Computed values

WC run on A15 Mo3Pt (remark: doubtful) finished: density of states N(E) averaged over approximately EF ± 0.2 eV = 0.927 states/eV per atom
DFT-PBEsol run on NbRu5CoAl5 (space group No. 119), at 12 GPa finished: V/N = 12.7 Å³/atom
mBEEF run on Ti3Ga3Al2 (space group No. 47) finished: density of states N(E) averaged over approximately EF ± 0.2 eV = 0.504 states/eV per atom
BLYP run on Rb2MnBr4 (space group No. 69), uniaxial strain ∥ [001]: +2% finished: maximum local spin moment = 4.460 μ_B
PBEsol+DMFT run on MnAg4Sn (space group No. 160) finished: maximum PM-phase persistent d-shell moment = 4.001 μ_B, max. d-shell μ_inst = 4.055 μ_B
DFT (r2SCAN) run on Ru3Ir2Co2 (space group No. 166) finished: V/N = 13.1 Å³/atom
DFT-PBEsol run on ScHf2TaC4 (space group No. 10) finished: formation energy from the elements = -0.88 eV atom⁻¹
DFT-PBEsol run on SbGaO3 (space group Cm) finished: minimum optical phonon frequency ω_min at the Γ point (imaginary modes negative) = 149.0 cm-1, average ε∞ = 5.129, optical absorption threshold at 10 per micron = 3.491 eV, reflectivity at 589 nm = 18.11 %, index of refraction at 589 nm = 2.482, imaginary refractive index (589 nm) = 0.000
optPBE-vdW run on TiAu2Ag6 (space group P-1), on the lattice of MnAu2Ag6 finished: density of states N(E) averaged over approximately EF ± 0.2 eV = 0.486 states/eV per atom
hybrid DFT (HSE06) run on Rb2MnF5 (space group No. 123), same cell size and shape as Cs2MnF5 finished: theoretical VBM–CBM gap = 3.21 eV
r2SCAN+rVV10 run on SrPt2GaAl (space group I-4m2) (remark: doubtful: it includes the strain energy of another functional's geometry) finished: formation energy from the elements = -0.97 eV atom⁻¹
hybrid DFT (HSE06) run on LuCuNiGe2 (space group No. 119) finished: density of states N(E) averaged over approximately EF ± 0.2 eV = 0.267 states/eV per atom
HSE06+D3 run on C6H10Cl4N4Sn (space group No. 2), at 1.5 GPa finished: V/N = 12.5 Å³/atom
DFT-PBEsol run on Fe2PtNi5 (space group No. 65), +1.5% biaxial strain parallel to (001) finished: V/N = 11.4 Å³/atom
DFT-PBEsol run on Co3Pd2 (space group No. 166), AFM, alternating (11-20) planes finished: density of states N(E) averaged over approximately EF ± 0.4 eV = 1.909 states/eV per atom, maximum local spin moment = 1.647 μ_B, ΔE vs. the FM-initialized calculation = 264.8 meV per Co atom
MACE-MPA-0+D3(BJ) (machine-learned potential) run on C2N4O4S3 (space group No. 15) finished: V/N = 15.8 Å³/atom [measured: volume = 15.61 Å³/atom (293 K, diffraction)]
PET-OMat-S (machine-learned potential) run on HfWO5 (space group No. 8) (remark: without LO-TO splitting) finished: highest optical phonon frequency at Γ = 864 cm-1
PET-MAD-S 1.6+D3(BJ) (machine-learned potential) run on BeMg3S2Se2 (space group No. 160) finished: c44 = 16.73 GPa, Hill-averaged Poisson ratio = 0.332, longitudinal sound velocity vl (polycrystalline) = 5.521 km/s, transverse wave speed cT in a polycrystalline solid = 2.768 km/s, elastic-constant Debye temperature TD = 330.6 K
HSE06+D3(BJ) run on C10H24Cu2N4O8 (space group No. 2), at 1 GPa (remark: not the ground state) finished: net magnetic moment μ = 0.04 μB per atom
DFT (r2SCAN) run on Sc2Ti2Ni7Pd5 (space group I-42m), +3% biaxial strain in the (001) plane finished: theoretical VBM–CBM gap = 0.00 eV
LDA+SOC run on RhNi4 (space group No. 139) finished: net magnetic moment μ = 0.58 μB per atom
TASK run on C29H23OP (space group No. 9) finished: theoretical smallest direct gap = 4.154 eV
PET-OMat-S (machine-learned potential) run on TiCo5Ni4 (space group P4/mmm) finished: formation energy from the elements = 0.01 eV atom⁻¹
DFT-PBEsol run on RbKNaSb (space group No. 186) finished: V/N = 38.5 Å³/atom